Simulation summary

Calculations on tetragonal Y3Si6N11 in P4bm (-0.5% biaxial strain in the (001) plane) with DFT-PBEsol yield a volume per atom of 11.8 Å³/atom.
With DFT (r2SCAN), we obtain for Y2Sc5InN8 in P4/mmm an electron effective mass of 0.28 mₑ.
Calculations on trigonal ordered In0.25Ga0.25Al0.5N in P3m1 (+3% uniaxial strain along [0001], other dimensions held) with GLLB-SC yield a calculated energy gap of 1.91 eV.
Calculations on orthorhombic Pt2NiAg2Cu7 in Pmmm (-2.4% biaxial strain in the (001) plane) with SevenNet-0 (machine-learned potential) yield a strain energy per atom of 7.362 meV per atom and a mean in-plane normal stress in the tension-positive convention of -3.946 GPa.
With DFT-PBE, we obtain for trigonal WAlN2 in P3m1 (+2.4% biaxial strain in the (0001) plane, other dimensions held) a D(E) averaged from about 0.2 eV below to about 0.2 eV above EF of 0.717 states/eV per atom and an average vF of 2.338 10⁵ m/s.
With SevenNet-0 (machine-learned potential), we obtain for CsRbSc2Se4 in C2/m (-1.5% uniaxial strain along [001], other dimensions held) a strain energy per atom of 1.328 meV per atom and a tension-positive uniaxial stress of -0.982 GPa.
Calculations on orthorhombic MnCrF4 in Cmmm with PET-OMat-S (machine-learned potential) yield a min. optical phonon freq. at Γ (imag. as negative) of -254.6 1/cm.
With vdW-DF-C09, we obtain for trigonal ordered W0.5Mo0.5S0.5Se1.5 in P3m1 (-1.5% biaxial strain in the (0001) plane) a reciprocal of the direction-averaged inverse hole effective mass of 1.020 mₑ.
With PW91, we obtain for beta-SiC (-0.5% biaxial strain in the (001) plane) a volume per atom of 10.5 Å³/atom. As measured, unstrained SiC (F-43m) has a volume of 10.35 Å³/atom (diffraction).
Calculations on orthorhombic ScMnCo in Amm2 with DFT-PBE (remark: doubtful) yield a ΔHf of -0.27 eV/atom.
Calculations on orthorhombic ordered Ta0.5Nb0.5N in Imm2 (-2% biaxial strain in the (100) plane) with DFT-PBEsol yield a volume per atom of 10.4 Å³/atom.
With DFT (r2SCAN), we obtain for trigonal ordered In0.75Ga0.25Te0.5S0.5 in P3m1 (+1.5% biaxial strain in the (0001) plane, other dimensions held) an electron effective mass of 0.14 mₑ.
With rev-vdW-DF2, we obtain for cubic Li2AgAl in F-43m a C44 of 48.39 GPa, a νH of 0.267, a polycrystalline longitudinal sound velocity of 4.705 km/s, a transverse sound velocity vt of the polycrystalline aggregate of 2.654 km/s and a Debye temperature (elastic) of 350.9 K.
With DFT (r2SCAN), we obtain for In5PAs4 in I-4m2 a ΔHf of -0.38 eV/atom.
Calculations on a freestanding sheet of BiSbSe2Te (+1.5% biaxial strain in its plane) with DFT (LDA) yield an ionization potential (IP) of 5.85 eV.
With PBE+U, we obtain for hexagonal Cs2Rb6VO6 in P63cm a volume per atom of 30.4 Å³/atom.
Calculations on rhombohedral SnPbSeTe in R3m with DFT (LDA) (remark: without LO-TO splitting) yield a top zone-centre optical mode of 126 1/cm.
With GW (G₀W₀@PBE), we obtain for trigonal ordered TlGaS0.5Se1.5 in P3m1 (at 1.5 GPa) (remark: doubtful: the gap is so narrow that the bands may be crossed or inverted) a calculated energy gap of 0.13 eV.
With DFT-PBE, we obtain for a sheet of GeSnSe4 (+2.4% biaxial strain in its plane) a min. optical phonon freq. at Γ (imag. as negative) of 64.23 1/cm.
With DFT-PBEsol, we obtain for orthorhombic ordered Si0.125Ge0.875 in Pmm2 a theoretical density of 4.968 g/cm³, a mean NN distance of 2.428 Å, an a-axis lattice constant of 3.989 Å, a b lattice parameter of 7.978 Å, a length of lattice vector c of 5.635 Å and a Si-site bond length averaged over the 4 nearest neighbours of 2.410 Å.
Calculations on CuPt-ordered In0.5Ga0.5P (-1.2% biaxial strain in the (10-10) plane) with PET-OMat-S+D3(BJ) (machine-learned potential) yield a strain energy per atom of 2.791 meV per atom and a mean in-plane normal stress in the tension-positive convention of -1.662 GPa.
With r²SCANh, we obtain for rhombohedral GaS in R-3m (+2.4% biaxial strain in the (0001) plane) a calculated energy gap of 1.78 eV. Measurements on GaS (3-layer polytype, R-3m) find a band gap of 2.55 eV (film, room-temperature photoluminescence).
Calculations on L12 LaSn3 in Pm-3m (+1.5% uniaxial strain along [001]) with DFT-PBEsol (remark: doubtful) yield a D(E) averaged from about 0.2 eV below to about 0.2 eV above EF of 0.598 states/eV per atom and an average vF of 6.094 10⁵ m/s.
Calculations on orthorhombic Li2NiSiO4 in Fmm2 with MS2 yield a highest spin magnetic moment among all atomic sites of 1.656 μB.